When AlB₅P₆ (space group #38) is calculated with PBE+D3(BJ), the V/N is 16.5 Å^3/atom.
We ran PBE on rock salt BaS (+1% [001] uniaxial strain) and found that its V/N is 33.9 Å^3/atom. As measured, unstrained BaS (Fm-3m) has a volume of 32.58 Å³/atom (diffraction).
When SnGeSi₁₂ (space group #160) (+1.5% biaxial strain parallel to (0001)) is calculated with PBEsol, the V/N is 21.6 Å^3/atom.
We ran LDA on Ge₂ZrTiO₆ (space group #99) and found that its V/N is 12.6 Å^3/atom.
When HfWMo₂N₄ (space group #10) is calculated with r2SCAN, the V/N is 10.4 Å^3/atom.
We ran PBEsol on Pb2BiTaO6 (space group R-3) and found that its V/N is 15.3 Å^3/atom.
We ran rev-vdW-DF2 on ZnSn₃O₄ (space group #123) and found that its V/N is 16.8 Å^3/atom.
When cubic CsPbCl₃ is calculated with PBE+D3, the V/N is 36.5 Å^3/atom. Experiment gives it a volume of 35.22 Å³/atom (diffraction).